cubic K2ReBr6 (Fm-3m): theory against experiment

Formation energy. Measurements give -1036 kJ/mol, or -1.193 eV/atom (formation enthalpy, single crystal, 298 K). Calculations give -0.988 eV/atom with DFT-PBE.

Density. Experiment gives 4.4 g/cm³ (J1_1 type, X-ray density). Calculations give 4.11 g/cm³ with DFT-PBE.

Volume. Measurements give 31.65 Å³/atom (diffraction). Calculations give 33.37 Å³/atom with DFT-PBE.